Within r²SCAN, Si substituting for Al in ZrCu4Al in F-43m (1 in 4) is found to have a substitution energy of 1.14 eV. A Bi substitutional on Te (next to 1 Cd and 3 Zn) in rhombohedral MgCdZn₂Te₄ in R3m (substitution level 1/16) was studied in r2SCAN+rVV10 (remark: doubtful: the moment doesn't fit the electron count, so bands are partly filled on this k-mesh), where its calculated width of the largest electronic gap close to E_F equals 1.067 eV and its calculated energy gap between occupied and unoccupied states equals 0.000 eV. rhombohedral Pd₃S₂ in R32 was studied in r²SCAN, where its formation enthalpy equals -0.30 eV atom⁻¹. tetragonal FeIrO₄ in I4₁md was studied in HSE12, where its largest single-site spin moment (m_max) equals 1.896 μ_B. Within PBEsol, a S substitutional on F in monoclinic SrPO₃F in P2₁/c (substitution level 1/4) is found to have a total spin moment per cell of 1 μ_B and a largest single-site spin moment (m_max) of 0.427 μ_B. Within PET-MAD-S 1.6+D3(BJ) (machine-learned potential), orthorhombic Cu₂CdGeTe₄ in Fmm2 is found to have a cell volume per atom of 28.1 Å3/atom. the orthorhombic Si₂CGe(110) surface in Fmm2 (8.1 Å thick layer) was studied in PBEsol, where its E_vac − E_CBM equals 4.51 eV. The (110) surface of PtPd8As2 in C2/m (7.7 Å film) was studied in PBEsol, where its density of states within about 0.2 eV of the Fermi energy equals 0.655 states/eV per atom. Within MACE-MPA-0 (machine-learned potential), an O substitutional on S in tetragonal Li₂CuAsS₄ in I-42m (substitution level 1/20) is found to have a substitution energy of -1.88 eV. Within r²SCAN, the monoclinic Ta₃WMo(100) surface in C2/m (13.1 Å thick layer) is found to have a surface energy of 3.24 J m-2. Within Stillinger-Weber (force field), orthorhombic CdZn₃STe₃ in Amm2 is found to have an elastic Debye temperature θ_D of 235.6 K. A Fe substitutional on Os in orthorhombic OsBr₄ in Cmmm (substitution level 1/6) was studied in r2SCAN+rVV10, where its total spin moment per cell equals 2.002 μ_B and its largest single-site spin moment (m_max) equals 3.649 μ_B. Within r²SCAN, the monoclinic K₂OsBr₆(110) surface in C2/m (17.6 Å thick layer) is found to have a largest single-site spin moment (m_max) of 1.411 μ_B. Within PBEsol, trigonal NiAl₅ in P-3m1 is found to have a bulk modulus B of 98 GPa. A neutral O interstitial in LiIrBi2O6 in R3 (30-atom cell) was studied in HSE06, where its density of states within about 0.4 eV of the Fermi energy equals 0.260 states/eV per atom. the tetragonal Cs₄Cl₃Br(100) surface in I4/mmm (7.0 Å thick layer) was studied in HSE06, where its E_vac − E_CBM equals 0.94 eV. An atomically thin sheet of monoclinic W₂ReS₃Se₃ in Cm (1 ML) was studied in LDA (remark: doubtful), where its electron work function equals 3.83 eV. PtBi2 in Pnnm was studied in PBEsol, where its cell volume per atom equals 26.4 Å3/atom. In the lab, PtBi2 (Pa-3) shows a volume of 25.08 Å³/atom (diffraction). A neutral Ti vacancy (site 2 of 2) in Ti3Nb3Ir2 in Pmm2 (32-atom cell) was studied in r²SCAN, where its mean radial shift ⟨Δr⟩ of the defect's first neighbours (negative if inward) equals -0.020 angstrom and its maximum host-atom displacement equals 0.322 angstrom. Within vdW-DF2, triclinic MgZn₂CdSSeTe₂ in P1 (remark: doubtful: it includes the strain energy of another functional's geometry) is found to have a formation enthalpy of -0.75 eV atom⁻¹. Within HSE12s, Au substituting for Cu in NbCo2Cu in Fm-3m (1 in 8) is found to have a density of states within about 0.4 eV of the Fermi energy of 0.222 states/eV per atom. Within AM05, Ta substituting for Ti in Ti2MoSb in P4/mmm (1 in 16) is found to have a density of states within about 0.4 eV of the Fermi energy of 0.729 states/eV per atom. Within PBEsol, a Mn substitutional on Si in trigonal Mg₂SiO₄ in P-3m1 (substitution level 1/6) is found to have a total spin moment per cell of 3 μ_B and a largest single-site spin moment (m_max) of 2.296 μ_B. Within N12, a Pb substitutional on Al in rhombohedral Sr₂CaPt₇Al₂ in R-3m (12.5% Pb-doped) is found to have a density of states within about 0.4 eV of the Fermi energy of 0.397 states/eV per atom.